Computed values

| Compound | Space group | System | Method | Remark | Result | experimental value |
|---|---|---|---|---|---|---|
| CsBaSb4 | Pm, No. 6 | +0.5% equibiaxial strain in (100) | revPBE+D3(BJ) | - | calculated E_gap 0.00 eV | - |
| In4AlSb5 | Imm2, No. 44 | - | PET-OMAD-S (machine-learned potential) | - | ΔH_f -0.08 eV atom⁻¹ | - |
| LuTaO4 | Pc | - | RPBE | - | V/N 12.8 A^3/atom | LuTaO4 (P2/c): volume = 11.92 Å³/atom (diffraction) |
| W2Mo2S3Te5 | Pm, No. 6 | -3.6% equibiaxial strain in (001) | rev-vdW-DF2 | - | longest Te bond length in the first coordination shell 2.731 Å; strain perpendicular to the (001) plane 1.854 % | - |
| Cd2HgS2Se | P3m1, No. 156 | biaxially strained by +1.6% in the (0001) plane, cell otherwise fixed | r2SCAN | - | minimum optical phonon frequency ω_min at the Γ point (imaginary modes negative) 24.99 cm⁻¹ | - |
| lead hafnate (PbHfO3) | I4/m, No. 87 | - | PBE | - | calculated direct gap E_g,dir 2.456 eV | PbHfO3 (perovskite, Pbam): band gap = 3.4 eV (optical measurement) |
| NaCsGeF6 | F-43m | - | PBEsol | - | electron effective mass 0.64 m_e | - |
| niobium nitride (NbN) | Fm-3m, No. 225 | - | PBE | - | ΔH_f -1.00 eV atom⁻¹ | NbN (phase not stated): formation enthalpy = -236.4 kJ/mol (298.15 K) |
| silicon carbide (SiC) | P63/mmc, No. 194 | - | MACE-MPA-0 (machine-learned potential) | - | energy relative to the P63mc (form 1) phase 895.4 meV atom⁻¹ | - |
| W3Zr4MoSi8 | Pm, No. 6 | - | MACE-MPA-0 (machine-learned potential) | - | minimum optical phonon frequency ω_min at the Γ point (imaginary modes negative) 69.95 cm⁻¹ | - |
| Sc2GeSiO7 | Cm | - | HSE06 | - | calculated direct gap E_g,dir 6.629 eV | - |
| Ca2ZnN2 | I4/mmm, No. 139 | - | PBE | - | hole effective mass m_h* harmonically averaged over directions 0.798 m_e | - |
| Au2InSn2Sb | P-4m2, No. 115 | - | PBE | - | V/N 26.1 A^3/atom | - |
| β-Ti3Au | Pm-3n, No. 223 | +0.8% equibiaxial strain in (001) | PET-MAD-S 1.6 (machine-learned potential) | - | minimum optical phonon frequency ω_min at the Γ point (imaginary modes negative) 98.12 cm⁻¹ | - |
| Ru4PtNi3 | P4/mmm, No. 123 | - | PBE | - | electronic DOS in a window of about ±0.2 eV centered on the Fermi energy 1.432 states/eV per atom | - |
| PdPtGaAl | P4mm, No. 99 | - | SevenNet-l3i5 (machine-learned potential) | doubtful: it relaxed to a cell whose proportions differ from the given one's by over 8% | minimum optical phonon frequency ω_min at the Γ point (imaginary modes negative) 43.05 cm⁻¹ | - |
| Na6SbBi | P-6m2 | - | LDA | - | V/N 28.1 A^3/atom | - |
| MnFeNi6 | P4/mmm | +1.5% biaxial strain in the (100) plane | PBE | - | calculated E_gap 0.00 eV | - |
| layered perovskite Sr2RuO4 | I4/mmm | -2.25% biaxial strain in the (001) plane | MACE-MPA-0 (machine-learned potential) | - | total energy per atom referenced to zero strain 9.720 meV atom⁻¹; average in-plane normal stress (+ tensile, − compressive) -5.428 GPa | - |
| Hf5NbC3N3 | P3m1 | - | CHGNet 0.3.0 (machine-learned potential) | - | V/N 12.0 A^3/atom | - |
| zinc gallium selenide (ZnGa2Se4) | I-4, No. 82 | in the unit cell of CdGa2Se4 | r2SCAN | - | hole effective mass m_h* harmonically averaged over directions 0.400 m_e | - |
| BVO (BiVO4) | P-4m2, No. 115 | in the unit cell of BiSbO4 | PBE | - | ⟨d_NN⟩ 2.095 Å; average of the 4 shortest interatomic distances from the V site 1.977 Å | - |
| FeSe | P63/mmc | - | rev-vdW-DF2 | - | electronic DOS in a window of about ±0.2 eV centered on the Fermi energy 1.106 states/eV per atom; mean Fermi speed 2.608 10⁵ m/s; spin polarization ratio near the Fermi energy -38.79 %; maximum site-projected spin moment 1.880 μ_B | - |
| Sr2HfTiO6 | P4/mmm, No. 123 | +2% uniaxial strain parallel to [100] | PBEsol | - | V/N 12.9 A^3/atom | - |